Calculated properties

Q: What does r²SCAN+rVV10 give for ScZr2ICl6 (space group #149)?
A: The magnetic moment is 0.00 μB/atom.

Task: estimate the r²SCAN+U result for Na5Al3Cr2O10 (space group #2).
Answer: volume 9.7 Å³/atom

Q: What does r2SCAN give for CaC2 (space group #36)?
A: The magnetic moment is 0.00 μB/atom.

Q: What does PBE give for Ta3In (space group #223)?
A: The volume is 18.9 Å³/atom.

Q: What does HSE06 give for KSi2BO6 (space group #1)?
A: The calculated band gap is 6.49 eV.

Task: estimate the r²SCAN+U result for Mn2FeO6 (space group #1).
Answer: density 4.86 g/cm³ and energy above competing phases 79 meV/atom

Task: estimate the r2SCAN result for Na3RhH4 (space group #139).
Answer: magnetic moment 0.00 μB/atom

Task: estimate the r²SCAN+rVV10 result for Na2Sn3O7 (space group #12).
Answer: magnetic moment 0.00 μB/atom

Task: estimate the PBEsol result for LaVO2N (space group #19).
Answer: volume 11.4 Å³/atom

Task: estimate the r2SCAN result for BaSr2As2 (space group #164).
Answer: magnetic moment 0.00 μB/atom

Task: estimate the PBE result for CsKNaSb (space group #164).
Answer: density 3.05 g/cm³, energy above competing phases -6 meV/atom and cohesive energy 1.77 eV/atom

Task: estimate the r²SCAN+U+rVV10 result for CsTiBr3 (space group #194).
Answer: density 4.33 g/cm³ and energy above competing phases -53 meV/atom

Q: What does PBE give for Zn2MnO4 (space group #74)?
A: The bulk modulus is 154 GPa.

Q: What does r2SCAN give for TlPH2 (space group #63) (non-spin-polarized)?
A: The density is 5.06 g/cm³ and the cohesive energy is 2.45 eV/atom.

Q: What does r2SCAN give for Ag3O4 (space group Fm-3m)?
A: The volume is 16.3 Å³/atom.
Measurements on Ag3O4 (P21/c) find a volume of 12.84 Å³/atom (diffraction).

Task: estimate the r²SCAN+rVV10 result for RbLi3Br4 (space group #36).
Answer: magnetic moment 0.00 μB/atom

Task: estimate the r²SCAN+rVV10 result for CsAu3Se2 (space group #164).
Answer: volume 29.3 Å³/atom
In the lab, CsAu3Se2 (P-3m1) shows a volume of 29.64 Å³/atom (diffraction).

Task: estimate the r²SCAN with spin-orbit coupling, self-consistent result for FeCo2Ir2 (space group #166).
Answer: self-consistent anisotropy constant K in r2SCAN 6.03 MJ/m³ and self-consistent anisotropy energy per magnetic atom in r2SCAN 0.794 meV

Q: What does a learned potential, Reuss's bound at 300 K, on a structure that the potential relaxed and DFT didn't give for Mg2SeS (space group #166)?
A: The Reuss bulk modulus at 300 K by a learned potential is 73.7 GPa.

Q: What does r²SCAN+U give for MnThI6 (space group #12)?
A: The largest atomic moment is 4.53 μB, the magnetisation is 0.00 T and the lead of parallel spins over the best other order is -1 meV per magnetic atom.

Task: estimate the r²SCAN+rVV10 result for KZnAs (space group #198).
Answer: magnetic moment 0.00 μB/atom

Q: What does r2SCAN give for Mn2SeS (space group P4/nmm)?
A: The density is 4.01 g/cm³, the energy above competing phases is 66 meV/atom and the cohesive energy is 3.95 eV/atom.

Task: estimate the r2SCAN result for K2BaW2O8 (space group #166).
Answer: volume 17.3 Å³/atom

Q: What does PBEsol give for ThRhGe (space group I41md)?
A: The magnetic moment is 0.00 μB/atom.